## cubic AlCuNi (F$\bar{4}$3m, No. 216), (1 1 0) face, 5.9 Å film
LDA results
density of electronic states g(E) within roughly 0.2 eV on either side of the Fermi level: 0.357 states/eV per atom

## delta-titanium nitride, (0 0 1) face, 4.2 Å film
PBEsol results
average distance from each atom to its closest neighbor: 2.043 Å
z$_{max}$ − z$_{min}$ of the slab's atomic positions: 2.181 Å
shortest interatomic distance: 2.043 Å

## tetragonal NiCo$_2$Si$_6$ (I4/mmm, No. 139), (1 0 0) face, 3.8 Å film
PBE results
E$_{surf}$: 1.51 J m⁻²

## monoclinic ordered Ge$_{0.6}$Si$_{0.4}$ (Cm, No. 8)
GFN1-xTB (tight binding) results
calculated maximum gap around the Fermi energy: 0.257 eV
calculated gap between the highest occupied and lowest unoccupied levels: 0.257 eV
measured: Ge0.6Si0.4 (alloy, amorphous): optical gap = 1.53 eV (film, hydrogenated (about 10 at.% H), E04 gap (absorption 10^4 cm-1), photothermal deflection spectroscopy)

## B2NP (Cm)
PBEsol results
E$_f$: -0.43 eV/atom

## trigonal ordered Mg$_{0.5}$Zn$_{0.5}$O (P3m1, No. 156), neutral zinc vacancy (V$_\text{Zn}$), 36-atom cell
r2SCAN results
total magnetic moment per cell: 2 μB
largest local magnetic moment (spin contribution): 0.265 μB

## orthorhombic W$_2$Ta (Fmmm, No. 69)
PBE results
a: 3.213 Å
cell parameter along the b axis: 4.579 Å
c lattice constant: 13.62 Å
D$_{calc}$: 18.18 g cm⁻³
average distance from each atom to its closest neighbor: 2.751 Å
shortest interatomic distance: 2.729 Å

## triclinic Sn$_5$Ge (P1, No. 1), indium incorporated on the tin sublattice (In$_\text{Sn}$) (site 8 of 10), 1 in 20
PBEsol results
a: 4.512 Å
cell parameter along the b axis: 7.851 Å
c lattice constant: 11.99 Å
mean dopant-site bond length (CN = 4): 2.774 Å
relative change in mean atomic volume: -0.306 %

## monoclinic AgAuPt$_2$ (C2/m, No. 12), (0 1 0) face, 4.2 Å film
PBEsol results
density of electronic states g(E) within roughly 0.2 eV on either side of the Fermi level: 1.317 states/eV per atom

## trigonal K$_6$SO$_5$ (P31m, No. 157)
PBE results
V/N: 20.9 Å3/atom

## orthorhombic MoTi$_3$N$_2$ (Imm2, No. 44), (0 1 0) face, 6.2 Å film
PBEsol results
E$_{surf}$: 2.12 J m⁻²

## trigonal CrTiSb$_2$ (P$\bar{3}$m1, No. 164), (11$\bar{2}$0) face, 6.1 Å film
PBE results
density of electronic states g(E) within roughly 0.2 eV on either side of the Fermi level: 0.611 states/eV per atom
near-E$_F$ spin polarization: 12.28 %
largest local magnetic moment (spin contribution): 3.797 μB

## Mo2S3Se (P3m1), Cl substituting for S (site 1 of 3), 1 in 12
PBE+D3(BJ) results
calculated maximum gap around the Fermi energy: 0.339 eV
calculated gap between the highest occupied and lowest unoccupied levels: 0.000 eV
measured: Mo2S3Se (alloy, P63/mmc): optical gap = 1.79 eV (1 layer, photoluminescence)

## rhombohedral As$_{31}$Te (R3m, No. 160)
LAK results
calculated gap between the highest occupied and lowest unoccupied levels: 0.000 eV

## KNaTa2O6 (P4/mmm), N substituting for O (4-fold site), 1 in 24
HSE06 results
calculated gap between the highest occupied and lowest unoccupied levels: 1.995 eV
total magnetic moment per cell: 1 μB
largest local magnetic moment (spin contribution): 0.610 μB

## pyrite-type osmium disulfide, (0 0 1) face, 5.6 Å film
r2SCAN results
calculated band gap E$_g$: 0.90 eV
measured: bulk OsS2 (pyrite, Pa-3): optical gap = 2.0 eV (polycrystal)

## chalcopyrite lithium indium telluride (I$\bar{4}$2d, No. 122), neutral lithium-on-indium antisite defect (Li$_\text{In}$), 32-atom cell, from the pure elements
PET-OMat-S+D3(BJ) (machine-learned potential) results
ΔE$_f$: 1.15 eV

## rhombohedral LaRbO$_2$ (R$\bar{3}$m, No. 166), (11$\bar{2}$0) face, 7.5 Å film
AM05 results
E$_{surf}$: 0.78 J m⁻²

## monoclinic LuGaO$_3$ (Cm, No. 8), indium incorporated on the lutetium sublattice (In$_\text{Lu}$) (4-fold site), 1 in 6
PBE results
calculated maximum gap around the Fermi energy: 1.928 eV
calculated gap between the highest occupied and lowest unoccupied levels: 1.928 eV

## diamond-cubic Ge (Fd-3m), (111) surface, 19.7 Å film, hydrogen-capped
PET-OMat-S (machine-learned potential) results
excess energy per unit surface area vs. the bulk and free H$_2$ molecules: 0.215 J m⁻²

## rhombohedral ZnCu (R$\bar{3}$m, No. 166), (10$\bar{1}$0) face, 3.8 Å film
PBEsol results
E$_{surf}$: 1.36 J m⁻²

## Ge3Si3N8 (Pm), neutral Si vacancy (site 1 of 3), 28-atom cell
mBJ results
total magnetic moment per cell: 4 μB
largest local magnetic moment (spin contribution): 0.619 μB

## Ga2AlAsSb2 (F222)
r²SCAN+D3(BJ) results
density of electronic states g(E) within roughly 0.4 eV on either side of the Fermi level: 0.343 states/eV per atom

## tetragonal ZrTi$_2$CN$_2$ (I4mm, No. 107), (1 1 0) face, 4.4 Å film
LDA results
density of electronic states g(E) within roughly 0.2 eV on either side of the Fermi level: 0.478 states/eV per atom